Calculated properties

NaLa5Se8 [I-4] by DFT-HSE06 → calculated band gap 2.4 eV
Cs2PbBr3F [Immm] by DFT-HSE06 → calculated band gap 3.3 eV
Cs2NpBr6 [Fm-3m] by r²SCAN+rVV10 → calculated band gap 1.7 eV
AgNbO3 (silver niobate) [R3c] by DFT-HSE06 → calculated band gap 3.5 eV [lab value: AgNbO3 (phase not stated): band gap = 2.8 eV (approximate)]
ErZnAsO [P4/nmm] by DFT-r2SCAN (remark: 4f levels left out) → calculated band gap 1.6 eV
ordered Hg0.5Zn0.5Se [Cm] by DFT-HSE06 → calculated band gap 0.9 eV
TlMnAs3S6 [P31c] by DFT-HSE06 → calculated band gap 2.5 eV
K2In3 [I4/mmm] by DFT-HSE06 → calculated band gap 0.5 eV
RbKCuCl4 [P21/m] by r²SCAN+U+rVV10 → calculated band gap 1.1 eV
Cs2GaBr5 [I4mm] by DFT-HSE06 → calculated band gap 3.5 eV
V2Te3 [C2/m] by DFT-HSE06 → calculated band gap 0.3 eV
V2OF5 [P1] by DFT-HSE06 → calculated band gap 2.6 eV
Bi12GeO20 [I23] by DFT-HSE06 → calculated band gap 3.6 eV [lab value: band gap = 3.25 eV (optical)]
CuInHfSe3 [Cmcm] by DFT-HSE06 → calculated band gap 1.1 eV
InGa5I6 [C2/m] by r²SCAN+rVV10 → calculated band gap 1.4 eV
Na3HoTm2S6 [C2/m] by DFT-HSE06 (remark: 4f levels left out) → calculated band gap 3.3 eV